DFT results

According to r²SCAN, orthorhombic ScGe5 (Cmcm) (treated as non-magnetic) has a volume of 18.8 Å³/atom.
At the r2SCAN+rVV10 level, tetragonal Mg4CdS5 (I-4) shows a volume of 22.9 Å³/atom.
At the r²SCAN level, monoclinic BaSiBO4F (P2_1/c) shows a volume of 13.4 Å³/atom.
At the r²SCAN level, monoclinic NiAsP (Cc) shows a volume of 16.2 Å³/atom.
According to r²SCAN, triclinic Ba3Sr2Sc4NbO13 (P-1) has a volume of 14.9 Å³/atom.
According to r2SCAN+rVV10, Mg11CdZn12O24 (Pm) has a volume of 11.9 Å³/atom.
At the r2SCAN+rVV10 level, tetragonal Y2NF3 (I-42d) shows a volume of 13.5 Å³/atom.
At the r²SCAN level, tetragonal BeZr2SiTe2 (P-4m2) shows a volume of 22.8 Å³/atom.
According to r²SCAN, monoclinic LiAg2Mg4In2AlS10 (C2) has a volume of 22.8 Å³/atom.
At the r²SCAN level, hexagonal CaZnOS (P6_3mc) shows a volume of 17.2 Å³/atom.
According to OFR2, cubic MnCo3Ga4 (Im-3m) has a volume of 11.7 Å³/atom.
At the r²SCAN level, WPt3 (C2/m) shows a volume of 15.2 Å³/atom.
At the r²SCAN level, monoclinic Hf23Ti8MoO64 (Cm) shows a volume of 10.9 Å³/atom.
According to r²SCAN, YNi6Si6 (P-4b2) has a volume of 12.6 Å³/atom.
According to r2SCAN+rVV10, trigonal BiSc2O3F3 (P31m) has a volume of 14.1 Å³/atom.
According to r2SCAN+U, triclinic MnAlO3 (P-1) has a volume of 9.4 Å³/atom.
At the PBE0 level, orthorhombic Sr23AgZr4O32 (Cmmm) shows a volume of 17.2 Å³/atom.
According to r²SCAN, Ba7NiIr8F48 (P1) has a volume of 14.4 Å³/atom.
At the r²SCAN level, Pt10Au3Zn3 (C2/m) shows a volume of 15.3 Å³/atom.
According to r²SCAN, MgZr3N (Pm-3m) has a volume of 18.4 Å³/atom.
At the r²SCAN level, hexagonal Fe3C (P6_322) shows a volume of 10.2 Å³/atom. When Fe3C (Pnma) is measured, the volume is 9.66 Å³/atom (60 K, diffraction).
At the r²SCAN level, tetragonal Ta19Nb4Pb2 (P4/mmm) shows a volume of 19.0 Å³/atom.
At the r²SCAN level, orthorhombic Ca3Zn2Ge3 (Cmcm) shows a volume of 21.5 Å³/atom.
At the r2SCANh level, monoclinic Cu16Cd7PdSi8Te8S24 (Cm) shows a volume of 21.0 Å³/atom.